DFT results

formula  symmetry  system  functional  result  experiment
PdPtTe₄  No. 10  +2% isotropic strain within the (001) plane  GGA-PBEsol  lattice constant a 5.214 Å; lattice constant b 4.123 Å; lattice constant c 6.895 Å; density 9.096 g/cm³; mean distance to the nearest neighbour 2.693 Å; shortest distance from Pt to its first shell of neighbours 2.676 Å  -
GeSi₅N₈  No. 82  under 8 GPa pressure  GGA-PBEsol  lattice constant a 6.436 Å; lattice constant c 6.483 Å; density 4.021 g/cm³; mean distance to the nearest neighbour 1.734 Å; shortest distance from Ge to its first shell of neighbours 1.817 Å; longest distance from Ge to its first shell of neighbours 1.817 Å  -
NiCoRu  No. 8  -  GGA-PBEsol  lattice constant a 10.97 Å; lattice constant b 2.545 Å; lattice constant c 5.055 Å; density 10.56 g/cm³; mean distance to the nearest neighbour 2.484 Å; β of the conventional cell 103.0 °  -
Ba3WS6  Fm-3m  -  GGA-PBE  lattice constant a 10.58 Å; density 4.416 g/cm³; mean distance to the nearest neighbour 2.704 Å  -
RhCoAs  Pnma  +2.4% uniaxial strain along [010]  GGA-PBE  lattice constant a 5.890 Å; lattice constant b 3.878 Å; lattice constant c 6.967 Å; density 9.882 g/cm³; mean distance to the nearest neighbour 2.349 Å; shortest distance from As to its first shell of neighbours 2.296 Å  RhCoAs (Pnma): a = 5.918, b = 3.746, c = 7.029 Å (diffraction, on the paper's own axes)
GeSiC₂  No. 187  -0.75% isotropic strain within the (0001) plane  PBE+D3(BJ)  lattice constant a 3.137 Å; lattice constant c 6.690 Å; density 3.632 g/cm³; mean distance to the nearest neighbour 1.811 Å; shortest distance from Ge to its first shell of neighbours 1.811 Å; longest distance from Ge to its first shell of neighbours 1.811 Å  -
Ir7Pt  Cmmm  -1.2% biaxial strain in the (010) plane  r²SCAN  lattice constant a 5.395 Å; lattice constant b 7.810 Å; lattice constant c 5.399 Å; density 22.49 g/cm³; mean distance to the nearest neighbour 2.685 Å; shortest distance from Pt to its first shell of neighbours 2.698 Å  -
Sn₄Li₉  No. 194  -0.8% isotropic strain within the (0001) plane  GGA-PBE  lattice constant a 4.707 Å; lattice constant c 25.64 Å; density 3.627 g/cm³; mean distance to the nearest neighbour 2.802 Å; shortest distance from Sn to its first shell of neighbours 2.689 Å; longest distance from Sn to its first shell of neighbours 3.321 Å  -